[HSE06] AgCd2GaO4 in Pmn2_1, orthorhombic (remark: doubtful): hole conductivity effective mass (directional harmonic mean) = 3.359 m0
[optB88-vdW] NiAs-type aluminum arsenide in P6_3/mmc, hexagonal: calculated electronic band gap = 0.0 eV; vs expt.: AlAs (zinc blende, F-43m): band gap 2.1 eV (photoresponse of surface barrier contact)
[HSE06] Li4AgCl5 in R3m, rhombohedral, -1% uniaxial deformation along [1-100]: calculated minimum direct band gap = 4.210 eV
[r2SCAN] Ruddlesden-Popper Ba4Pb3O10: cell volume per atom = 17 Å³ per atom
[BEEF-vdW] Ni5Cu in P4/mmm, tetragonal: density of states N(E) averaged over approximately EF ± 0.2 eV = 1.532 states/eV per atom, spin polarization near the Fermi level = -76.15 %, max. atomic spin moment ms = 0.662 μB
[HSE06] Ca2CrSbO6 in C2/m, monoclinic: total magnetic moment per atom = 0.3 μB/atom; vs expt.: Ca2CrSbO6 (P21/c): saturation moment per atom 0.236 μB (powder, 5 K, magnetometry)
[PET-MAD-S 1.6 (machine-learned potential)] BaPdAs2 in Cmcm: cell volume per atom = 24 Å³ per atom
[LDA] Li2Sc2Se3Te in C2, monoclinic (remark: doubtful): hole conductivity effective mass (directional harmonic mean) = 2.511 m0
[r²SCAN-L] Cd3ZnSeTe3 in R3m, rhombohedral: electron effective mass = 0.09 m0
[HSE06] BaAl2Se2Te2 in Cccm, orthorhombic, +1% uniaxial deformation along [100]: calculated electronic band gap = 2.9 eV
[HSE06] BaCa2SeO6 in R-3, rhombohedral, biaxially strained by +2% in the (0001) plane: lowest zone-center optical phonon frequency (negative if imaginary) = 90.36 1/cm
[evGW@r²SCAN] AgHg2ScSe4 in I-42m, tetragonal: calculated electronic band gap = 1.7 eV
[PBEsol] CsKSe in P4/nmm, tetragonal: long-wavelength index of refraction (isotropic average) = 1.979, extraordinary minus ordinary refractive index = 0.054
[PBEsol] N2H8AtCl in F-43m, cubic, external pressure of 1.5 GPa (remark: without LO-TO splitting): maximum zone-center phonon frequency (no LO-TO splitting) = 3103 1/cm
[HSE06] Fr4ZnSb2 in R-3m, rhombohedral: formation energy per atom = -0.5 eV atom⁻¹
[HLE17] ZnAl2HfO6 in R3: hole conductivity effective mass (directional harmonic mean) = 2.450 m0
[r2SCAN] In3AlPN3 in P3m1, trigonal: formation energy per atom = -0.3 eV atom⁻¹
[LDA] Fe2CoNi3 in P2/m, monoclinic, in the Fe2CoPt3 lattice: calculated electronic band gap = 0.0 eV
[PBEsol+DMFT] RuCuAl2 in Fm-3m, cubic: largest local d moment surviving at long times in the paramagnet = 0.077 μB, largest instantaneous d-shell moment m_inst = 1.352 μB, quasiparticle mass enhancement 1/Z = 1.096
[HISS] Ga4NP2Sb in P3m1, trigonal, -1% uniaxial deformation along [1-100]: density of states N(E) averaged over approximately EF ± 0.2 eV = 0.061 states/eV per atom, E(ε) − E(0) = 0.259 meV per atom, uniaxial stress σ (positive in tension) = -0.822 GPa
[r2SCAN] AgMg2AlS4 in I-42m, tetragonal: lowest zone-center optical phonon frequency (negative if imaginary) = 64.04 1/cm, lattice thermal conductivity κL along c at 300 K = 4.029 W/(m·K)
[TASK] calcium cyanamide in P6_3/mmc, hexagonal: calculated minimum direct band gap = 5.694 eV
[LDA] rutile tin dioxide in P4_2/mnm, tetragonal: lowest zone-center optical phonon frequency (negative if imaginary) = 105.0 1/cm
[MEAM (force field)] aluminum nitride in F-43m, cubic (remark: without LO-TO splitting): maximum zone-center phonon frequency (no LO-TO splitting) = 805 1/cm; vs expt.: AlN (F-43m): highest zone-centre phonon 646 cm⁻¹ (film, infrared spectroscopic ellipsometry)